compound	space group	system	theory	remark	result	measured
β-BiKSe<sub>2</sub>	-	-	HSEsol	-	energy of formation -0.85 eV/atom	-
C15 ZrMo2	Fd-3m	-	LAK	-	elastic constant C33 252 GPa; elastic constant C44 67.2 GPa; elastic constant C66 67.2 GPa	-
half-Heusler HfNiSn	F-43m	-	HSEsol	-	elastic constant C33 283 GPa; elastic constant C44 87.3 GPa; elastic constant C66 87.3 GPa	-
Yb2CdS4	Fd-3m	-	DFT-PBEsol	-	volume 23.8 Å³/atom	volume = 24.24 Å³/atom (diffraction)
potassium tantalate	No. 221	r2SCAN-optimized structure	r²SCAN with independent particles and r²SCAN's gap, at 589 nm	-	refractive index 2.33; birefringence 0.000	refractive index = 2.24 (cubic perovskite, single crystal, paraelectric phase)
Rh2Si	Pnma	-	OFR2	-	spin moment of Rh 0.00 μB	-
cubic Sc2O3	Ia-3	-	rVV10	-	volume 12.2 Å³/atom	volume = 11.96 Å³/atom (diffraction)
perovskite rubidium cobalt fluoride	-	-	r²SCAN, with PBEsol+U's ε∞	-	static permittivity 6.5	static permittivity = 6.14 (capacitance at 100 kHz)
alpha-MnMoO4	C2/m	-	r²SCANh	-	energy of formation -2.16 eV/atom	formation enthalpy = -1190 kJ/mol (298 K, thermochemical tables)
BaEr2ZnO5	Pnma	-	DFT-r2SCAN	-	electronic permittivity 4.19	-
Cu<sub>2</sub>Mg	No. 227	-	revPBE+D3	-	lattice constant a 6.847 Å	a = 7.044 Å (cubic)
B1 potassium iodide	-	-	PET-OMat, harmonic, on a structure that the potential relaxed and DFT didn't	without LO-TO splitting	top optical phonon 87 cm-1	KI (Fm-3m): highest zone-centre phonon = 101 cm⁻¹ (film, far-infrared transmission)
hexagonal lanthanum bromide	No. 176	-	BLYP	-	volume 35.2 Å³/atom	volume = 30.98 Å³/atom (diffraction)
Al<sub>4</sub>W	No. 8	-	DFT-PBE	-	energy of formation -0.15 eV/atom	-
cubic tantalum carbide	-	-	DFT-r2SCAN	-	lattice constant a 4.462 Å	a = 4.446 Å (NaCl type (B1))
perovskite europium titanate	No. 221	-	revPBE	-	spin moment of Eu 6.65 μB	-
marcasite-type RuP2	Pnnm	-	vdW-DF-cx	-	theoretical least direct gap 0.97 eV	-
Eu2ZnGe2OS6	P-421m	-	r²SCAN0	-	volume 22.7 Å³/atom	-
AgIn<sub>3</sub>K<sub>2</sub>Se<sub>6</sub>	No. 15	-	BLYP	-	lattice constant a 12.217 Å; lattice constant b 12.189 Å; lattice constant c 22.166 Å; cell angle β 98.37 degrees	-
L21 CuRh<sub>2</sub>Sn	-	-	r²SCAN0	-	energy of formation -0.59 eV/atom	-
lawrencite (FeCl2)	R-3m	-	HSE06+D3	D3 may have made this false	electronic permittivity 3.41	-
C<sub>2</sub>CeNi	No. 38	-	DFT-r2SCAN	-	energy of formation -0.34 eV/atom	-
cesium antimony bromide	No. 164	r2SCAN+rVV10 optimized structure	B3LYP	-	theoretical least direct gap 2.85 eV	optical gap = 2.3 eV (trigonal)
hydroxyl topaz (Al<sub>2</sub>H<sub>2</sub>O<sub>6</sub>Si)	No. 62	-	PBE+D3	-	volume 8.2 Å³/atom	-
B4C	Cm	-	DFT-HSE06	in the model cell's axes, which needn't be the real crystal's	elastic constant C11 529 GPa; elastic constant C12 103 GPa; elastic constant C13 95.4 GPa; elastic constant C33 587 GPa; elastic constant C44 217 GPa; elastic constant C66 201 GPa	-
tolbachite (CuCl2)	C2/m	-	r²SCAN0	-	theoretical least direct gap 4.35 eV	-
dhcp La	P63/mmc	-	HSEsol	-	isotropic shear modulus 15.0 GPa; isotropic Young's modulus 37.7 GPa; isotropic Poisson's ratio 0.257; elastic constant C11 48.3 GPa; elastic constant C12 20.0 GPa; elastic constant C13 11.6 GPa	shear modulus = 14.3 GPa (dhcp, 300 K), Young's modulus = 39 GPa (298 K), Poisson's ratio = 0.28 (α, 298 K)
L12 FePt3	Pm-3m	-	PBE+D3	-	volume 14.4 Å³/atom	volume = 14.42 Å³/atom (diffraction)
copper zinc germanium selenide	No. 82	r2SCAN-optimized structure	HISS	-	theoretical least direct gap 1.48 eV	band gap = 1.38 eV (powder, diffuse reflectance)
kamiokite (Fe<sub>2</sub>Mo<sub>3</sub>O<sub>8</sub>)	-	-	DFT-PBEsol	-	spin moment of Fe 3.23 μB; spin moment of Mo 0.06 μB	ordered moment = 4.61 μB (hexagonal polar, for Fe, 1.7 K, neutron powder diffraction)
AgBiP<sub>2</sub>Se<sub>6</sub>	No. 148	-	DFT-PBEsol	-	theoretical least direct gap 1.34 eV	smallest direct gap = 1.67 eV (20 K, micro-thermoreflectance)
B20 iron monosilicide	-	r2SCAN-optimized structure	PBEsol with its own U and V	with U alone	theoretical band gap 0.00 eV	band gap = 0.04 eV (approximate value, correlation-induced gap)